DFT results

compound	symmetry	case	functional	remark	volume per atom [Å³ per atom]	measured
Pb3SnSeTe3	#123	+2% biaxial strain in the (001) plane	optB88-vdW	-	36.0	-
CoAg3C6As6	#162	-	GGA-PBEsol	-	21.4	-
ZrNi2Cd3	#191	-	HSE	-	17.8	-
ordered Zn0.5Hg0.5TiO3	#146	+2.4% uniaxial strain along [0001]	r²SCAN	-	11.4	-
Sn2Si2CGe3	#38	-	GGA-PBEsol	-	21.3	-
ordered Mg0.75Cd0.25O	#44	-	r²SCAN	-	12.2	-
Cu2ZnSnSeTe3	Cm	+3% biaxial strain in the (001) plane	GGA-PBEsol	-	27.1	-
Mo3Pt	#10	-	PET-OMat-S (machine-learned potential)	-	15.7	Mo3Pt (Pm-3n): volume 15.50 Å³/atom (diffraction)
SrLaAg2Sn2	#164	-	GGA-PBEsol	-	26.5	-
Cu2Au2SnPbO4	C2	-	SevenNet-l3i5 (machine-learned potential)	-	15.8	-
Rb2Cs2HgP2	#166	-	r²SCAN	-	42.8	-
HfZr3O	#221	-	BEEF-vdW	-	18.9	-
RbAg3Te2	#164	-	r2SCAN+D4	-	35.3	RbAg3Te2 (C2/m): volume 28.47 Å³/atom (diffraction)
ordered PbCdS1.5Te0.5	#6	-	MACE-MPA-0 (machine-learned potential)	-	32.2	-
AlSe	Pnnm	-	GGA-PBEsol	-	26.1	-
ordered Ga0.75Al0.25P0.5Sb0.5	#35	+4.5% uniaxial strain along [001]	GGA-PBEsol	-	24.6	-
dihafnium sulfide	#194	+2.4% uniaxial strain along [11-20]	HSE03	-	19.6	-
wurtzite InSb	P63mc	-0.75% uniaxial strain along [0001]	r²SCAN	-	35.1	unstrained InSb (F-43m): volume 34.12 Å³/atom (diffraction)
La2NiP2	#139	-	GGA-PBEsol	-	23.7	-
fluorite-type iron disilicide	-	-	PET-OMat-S (machine-learned potential)	-	13.1	FeSi2 (P4/mmm): volume 12.88 Å³/atom (diffraction)
Sc2CdO4	#160	-	r2SCAN+D3(BJ)-ATM	-	13.2	-
ZrPtS3Te	P3m1	-	DFT-LDA	-	21.2	-
Rb2SCl6	Fm-3m	+1% uniaxial strain along [111]	GGA-PBEsol	-	26.6	-
Zr3CoZn2	#123	-	DFT-LDA	not the ground state; doubtful	16.4	-